rhombohedral barium thorium antimonide (BaThSb2) [R-3m] / GGA-PBEsol / atomic volume 36.3 Å3/atom
cubic rubidium potassium cobalt hydride (Rb2KCoH6) [Fm-3m], point defect Ca_Rb, site fraction 1/8 / GGA-PBEsol / substitution energy 0.22 eV
orthorhombic Cd2ZnS2Te (010) surface [Imm2], slab thickness = 8.4 Å / SG4 / computed energy band gap 0.99 eV
Ni / WC / DOS near E_F (about ±0.4 eV) 1.507 states/eV per atom / spin polarization near the Fermi level -65.36 % / largest local spin magnetic moment μ_spin 0.646 μ_B; vs experiment: ordered moment 0.62 μB (for Ni, neutron scattering)
tetragonal Y3CuZn2 intermetallic [P4/mmm], (101) facet, slab thickness = 9.9 Å / GGA-PBEsol / work function Φ 3.40 eV
triclinic YScAgHg3 intermetallic [P1] / r²SCAN (remark: doubtful: it includes the strain energy of another functional's geometry) / enthalpy of mixing ΔH_mix from the C2/m end members YScAg4 and YScHg4 -2.432 meV per atom
cubic MgTaRu2 intermetallic [Fm-3m], (110) facet, slab thickness = 8.8 Å / LDA / computed energy band gap 0.00 eV
BaLaNO [R3m], (11-20) surface, 9.4 Å film / PBEsol+D3 / ionisation energy 2.20 eV
PtAu [Cmmm], (100) surface, 8.3 Å film / HSE (remark: doubtful: it includes the strain energy of another functional's geometry) / surface energy 1.80 J m-2
trigonal platinum silicide (Pt2Si) [P31m], point defect Cr_Si (site 1 of 2), site fraction 1/9 / HSE (remark: doubtful) / substitution energy 2.83 eV
tetragonal lanthanum yttrium rhodium antimonide (La2YRh4Sb3) [P-4m2] / HSE / DOS near E_F (about ±0.4 eV) 0.550 states/eV per atom
Pd8Al7Ga [Cmmm], middle pair / r²SCAN+D3(BJ) / DOS near E_F (about ±0.4 eV) 0.319 states/eV per atom / pair interaction energy (negative = attractive) 0.001 eV
orthorhombic titanium iron arsenide (Ti4Fe2As3) [Amm2], (010) facet, slab thickness = 5.5 Å / r²SCAN+rVV10 (remark: doubtful) / work function Φ 3.91 eV
tetragonal RuIr4Co3 intermetallic [P4/mmm], (110) facet, slab thickness = 9.3 Å / r²SCAN (remark: doubtful) / work function Φ 5.04 eV
Ba3InSe4Br [Fmmm], S substituting for Br, 1 in 4 / HSE (remark: doubtful: a missing or small moment may come from starting with too little spin, or none) / substitution energy 2.79 eV
GdPdCd [P31m], Ag substituting for Pd (next to 6 Cd and 3 Gd), 1 in 9 / r²SCAN (remark: doubtful: it includes the strain energy of another functional's geometry) / substitution energy 1.00 eV
Fe2CoSn3 [Cmmm], Pt substituting for Co, 1 in 6 / r²SCAN / a 5.322 Å / unit-cell parameter b 9.227 Å / cell length c 4.520 Å / ⟨d⟩ from the doped site to its 10 NNs 2.758 Å / ΔV_atom/V_atom 1.343 %
trigonal barium iridium palladium oxide (BaIrPdO6) [P312], (11-20) facet, slab thickness = 7.8 Å / HSE (remark: doubtful: the run may have ended in a false, metastable or unconverged electronic or spin state) / ionisation energy 5.95 eV
Ag2ZnGeTe4 [I-42m], neutral Zn-on-Ge antisite, 32-atom cell, from the pure elements / r²SCAN / E_f -0.45 eV
tetragonal Ti2Ru3Ni2Al3 intermetallic [P4mm] / GGA-PBEsol / formation energy -0.68 eV atom⁻¹
orthorhombic strontium aluminum selenide (SrAl2Se4) [Cccm], point defect Hg_Al, site fraction 1/16 / r²SCAN+D3(BJ)-ATM+SOC / computed largest eigenvalue gap in the neighborhood of the Fermi level 3.095 eV / computed HOMO-LUMO gap 0.000 eV
YFeSi [P4/nmm], (100) surface, 8.0 Å film / AM05 (remark: doubtful: it includes the strain energy of another functional's geometry) / surface energy 2.00 J m-2
cubic scandium iridium germanide (Sc4Ir7Ge6) [Im-3m], point defect La_Sc, site fraction 1/8 / HISS / DOS near E_F (about ±0.4 eV) 0.294 states/eV per atom
Zn4SSe3 [P3m1], (11-20) surface, 5.9 Å film / GGA-PBEsol / surface energy 0.41 J m-2
rhombohedral cesium potassium silver antimonide (Cs3K2AgSb2) [R-3m], point defect Au_Ag, site fraction 1/4 / B3LYP / computed largest eigenvalue gap in the neighborhood of the Fermi level 1.767 eV / computed HOMO-LUMO gap 1.767 eV
TiAu3Zn2 [P4/mmm], Mg substituting for Zn, 1 in 8 / r²SCAN (remark: doubtful) / M_tot per cell 3.921 μ_B
tetragonal gallium phosphide (GaP) [P42/mnm], (001) facet, slab thickness = 7.7 Å / r²SCAN / ionisation energy 5.75 eV; vs experiment: GaP (F-43m): ionisation energy 5.83 eV (photothreshold)
tetragonal lanthanum copper nickel germanide (LaCuNiGe2) [P4/nmm], (100) facet, slab thickness = 6.3 Å / r²SCAN+rVV10 / DOS near E_F (about ±0.2 eV) 0.698 states/eV per atom
YCu6Ge2 [P4/mmm], neutral Cu vacancy (14-fold site), 36-atom cell, from the pure elements / rMS-RPBEl (remark: doubtful: it includes the strain energy of another functional's geometry) / E_f 0.92 eV
monoclinic zirconium vanadium telluride (ZrV2Te6) [C2/m], atomically thin sheet, 2-layer slab / optB88-vdW (remark: doubtful: the cells may differ in a second way, such as a distortion that only some of them made, so their differences needn't come from the stated change) / DOS near E_F (about ±0.2 eV) 0.603 states/eV per atom / spin polarization near the Fermi level 67.30 % / largest local spin magnetic moment μ_spin 1.515 μ_B
rhombohedral palladium telluride (Pd3Te2) [R32], (0001) facet, slab thickness = 5.3 Å / HISS / DOS near E_F (about ±0.2 eV) 0.436 states/eV per atom
trigonal RuRh2 intermetallic [P-3m1], neutral point defect N_i, 27-atom simulation cell / GGA-PBEsol / DOS near E_F (about ±0.4 eV) 1.047 states/eV per atom